Simulation summary

InGaPSb [R3m], +0.8% uniaxial strain parallel to [0001] by DFT-PBEsol (remark: without LO-TO splitting) -> highest zone-center phonon frequency 326 cm⁻¹
alpha-tin [Fd-3m] by GFN1-xTB (tight binding) (remark: without LO-TO splitting) -> highest zone-center phonon frequency 215 cm⁻¹ [experiment: Sn (diamond cubic (alpha-Sn), Fd-3m): highest zone-centre phonon 198 cm⁻¹ (film, 300 K, Raman spectroscopy)]
Li2SbNbO6 [R-3], +1.5% uniaxial strain along [0001] by DFT-PBEsol (remark: without LO-TO splitting) -> highest zone-center phonon frequency 824 cm⁻¹
TiNbHfO6 [Imm2] by MACE-MPA-0 (machine-learned potential) (remark: without LO-TO splitting) -> highest zone-center phonon frequency 620 cm⁻¹
AlInO3 [P6_3/mmc] by DFT-PBE (remark: without LO-TO splitting) -> highest zone-center phonon frequency 738 cm⁻¹
Co2Mo [Fd-3m] by EAM (force field) (remark: without LO-TO splitting) -> highest zone-center phonon frequency 419 cm⁻¹
ZrHf3O8 [Amm2], under uniaxial strain of +3% in the [001] direction, other dimensions fixed by DFT-PBEsol (remark: without LO-TO splitting) -> highest zone-center phonon frequency 687 cm⁻¹
1H-CaAlSi [P-6m2] by MACE-MPA-0 (machine-learned potential) (remark: without LO-TO splitting) -> highest zone-center phonon frequency 435 cm⁻¹
Sn2TiSSe5 [P3m1] by PET-OMat-S+D3(BJ) (machine-learned potential) (remark: without LO-TO splitting) -> highest zone-center phonon frequency 321 cm⁻¹
CdZnSe2 [R3m] by PET-MAD-S 1.6 (machine-learned potential) (remark: without LO-TO splitting) -> highest zone-center phonon frequency 209 cm⁻¹
CdSnCuO3 [Pmm2] by MACE-MPA-0 (machine-learned potential) (remark: without LO-TO splitting) -> highest zone-center phonon frequency 554 cm⁻¹
CdSrAsCl [Pmm2] by DFT-PBEsol (remark: without LO-TO splitting) -> highest zone-center phonon frequency 211 cm⁻¹
LiSbSe2, 2D sheet by DFT (LDA) (remark: without LO-TO splitting) -> highest zone-center phonon frequency 291 cm⁻¹
VTa2HfSi4 [Pmm2] by PET-MAD-S 1.6 (machine-learned potential) (remark: doubtful: it relaxed to a cell whose proportions differ from the given one's by over 8%; without LO-TO splitting) -> highest zone-center phonon frequency 416 cm⁻¹
TiAl [P-6m2] by DFT-r2SCAN (remark: without LO-TO splitting) -> highest zone-center phonon frequency 353 cm⁻¹
SnZnSc2O6 [P-6m2] by rigid-ion Morse (force field) (remark: without LO-TO splitting) -> highest zone-center phonon frequency 752 cm⁻¹
WTi [Cmmm], (010) biaxial strain, ε_∥ = +3%, ε_⊥ = 0 by EAM (force field) (remark: without LO-TO splitting) -> highest zone-center phonon frequency 242 cm⁻¹
CuThNaS3 [Cmcm] by SevenNet-0 (machine-learned potential) (remark: without LO-TO splitting) -> highest zone-center phonon frequency 301 cm⁻¹
Ge3Si [R3m], +2.4% biaxial strain parallel to (11-20) by Tersoff (force field) (remark: without LO-TO splitting) -> highest zone-center phonon frequency 416 cm⁻¹
SnSi3C4 [Cm] by GFN1-xTB (tight binding) (remark: without LO-TO splitting) -> highest zone-center phonon frequency 806 cm⁻¹
Sn7C [P-43m], (001) biaxial strain, ε_∥ = -4.5%, ε_⊥ = 0 by GFN1-xTB (tight binding) (remark: without LO-TO splitting) -> highest zone-center phonon frequency 587 cm⁻¹
SnSiGe2 [I-42d] by PET-MAD-S 1.6 (machine-learned potential) (remark: without LO-TO splitting) -> highest zone-center phonon frequency 382 cm⁻¹
rock-salt lanthanum phosphide [Fm-3m], -3% biaxial strain parallel to (001) by PBE+D3(BJ) (remark: without LO-TO splitting) -> highest zone-center phonon frequency 231 cm⁻¹
NbTiO4 [Cmmm] by PW91 (remark: without LO-TO splitting) -> highest zone-center phonon frequency 648 cm⁻¹
As4S3Te3 [R3m] by MACE-MPA-0+D3(BJ) (machine-learned potential) (remark: without LO-TO splitting) -> highest zone-center phonon frequency 279 cm⁻¹
Ta2Hf [Fd-3m], with the lattice vectors of HfV2 by revPBE (remark: without LO-TO splitting) -> highest zone-center phonon frequency 317 cm⁻¹
silica [I4_1/amd] by DFT-PBE (remark: without LO-TO splitting) -> highest zone-center phonon frequency 895 cm⁻¹ [experiment: SiO2 (P42/mnm): highest zone-centre phonon 966.2 cm⁻¹ (Raman)]
wurtzite aluminum phosphide, at a pressure of 1 GPa by DFT-PBEsol (remark: without LO-TO splitting) -> highest zone-center phonon frequency 439 cm⁻¹
SnSiO4 [P6_3] by MACE-MPA-0 (machine-learned potential) (remark: without LO-TO splitting) -> highest zone-center phonon frequency 1062 cm⁻¹
rubidium cadmium chloride [P6_3mc] by PET-OMAD-S+D3(BJ) (machine-learned potential) (remark: without LO-TO splitting) -> highest zone-center phonon frequency 274 cm⁻¹
Heusler Fe2MnSi by DFT-PBEsol (remark: without LO-TO splitting) -> highest zone-center phonon frequency 353 cm⁻¹
In3AlP4 [Cm] by PET-OMat-S (machine-learned potential) (remark: without LO-TO splitting) -> highest zone-center phonon frequency 383 cm⁻¹